In4GeS3 (I4/mmm)
functional: HSE
density of states within about 0.2 eV of the Fermi level: 0.224 states/eV per atom

GaAlN2 (P-3m1)
functional: HSE06+BSE
refractive index at 589 nm with excitons: 2.351

Pb2CSn (Ama2), +1.5% biaxial strain in the (001) plane
functional: GGA-PBEsol
volume: 26 Å³/atom

CsMg2Sn2As3 (Pmmm)
functional: revTPSS
density of states within about 0.2 eV of the Fermi level: 0.165 states/eV per atom

MgNi2O5 (Cmcm), spins ferromagnetic
functional: r²SCAN
formation energy: -1.2 eV/atom

Hf4Pt2In5 (P2/m), -2.25% biaxial strain in the (001) plane, other dimensions held
functional: r²SCAN
mean distance to the nearest neighbour: 2.775 Å
shortest distance from In to its first shell of neighbours: 2.799 Å
longest distance from In to its first shell of neighbours: 3.450 Å

Cu3AgGa2Al2Te8 (C2), +1.6% biaxial strain in the (001) plane
functional: SevenNet-l3i5 (machine-learned potential)
energy relative to the unstrained cell: 3.684 meV/atom
mean in-plane stress, positive in tension: 1.257 GPa

AgGaTe2 (I-42d)
functional: MN15
calculated band gap: 2.2 eV
observed: band gap 1.36 eV

Ti8Rh (I4/mmm)
functional: r2SCAN+D3(BJ)
density of states within about 0.2 eV of the Fermi level: 1.636 states/eV per atom

β-BaB2O4
functional: r²SCAN
lowest optical phonon at the zone centre (negative if imaginary): 54.88 cm⁻¹
mean electronic relative permittivity: 2.691
long-wavelength refractive index (mean over directions): 1.640
birefringence (extraordinary less ordinary index): -0.117
observed: refractive index 1.66 (β, single crystal), size of the birefringence 0.11 (β, single crystal, approximate)

rocksalt HgO (Fm-3m)
functional: r²SCAN
lattice constant a: 4.875 Å
density: 12.42 g/cm³
mean distance to the nearest neighbour: 2.438 Å
shortest distance from Hg to its first shell of neighbours: 2.438 Å
longest distance from Hg to its first shell of neighbours: 2.438 Å
observed: HgO (Pnma): density 11.14 g/cm³ (298 K)

Au2Ag3 (R-3m)
functional: DFT-LDA
formation energy: 0.0 eV/atom

C6H8O4 (P1)
functional: rVV10
volume: 9 Å³/atom
observed: volume 9.21 Å³/atom (293 K, diffraction)

Ti2Co3Ni2Al3 (P4mm)
functional: r²SCAN
density: 6.335 g/cm³
mean distance to the nearest neighbour: 2.510 Å
lattice constant a: 2.924 Å
lattice constant c: 14.43 Å
mean distance from the Co site to its 14 nearest neighbours: 2.692 Å

LaAu4Ag (F-43m)
functional: SCAN
density of states within about 0.2 eV of the Fermi level: 0.532 states/eV per atom

Hf5C4O (Immm)
functional: BLYP
density of states within about 0.2 eV of the Fermi level: 0.184 states/eV per atom

AlCoNi2C (P4/mmm)
functional: HSE
density of states within about 0.2 eV of the Fermi level: 0.146 states/eV per atom
spin polarisation near the Fermi level: 34.77 %
largest spin moment on one atom: 1.524 μB

Rb2CdGeTe4 (I-42m), on the lattice of Cs2CdGeTe4
functional: HSE
mean distance to the nearest neighbour: 2.932 Å
mean distance from the Rb site to its 10 nearest neighbours: 3.924 Å

PbHfS3 (R-3)
functional: SevenNet-l3i5 (machine-learned potential)
volume: 25 Å³/atom
observed: PbHfS3 (Pnma): volume 23.40 Å³/atom (diffraction)

V4N (Pm-3m), +1% biaxial strain in the (110) plane
functional: MACE-MPA-0 (machine-learned potential)
volume: 12 Å³/atom

GaBN2 (P-4m2)
functional: HSE
calculated band gap: 4.5 eV

VMnPd6 (P4/mmm), at 10 GPa
functional: GGA-PBEsol
bulk modulus: 250 GPa

CuSn2O3 (P4mm), +1.5% uniaxial strain along [110]
functional: r2SCAN+D3(BJ)
mean transverse strain: -0.462 %

Li3MoO3H3 (R3)
functional: DD-RSH-CAM
calculated smallest direct gap: 5.375 eV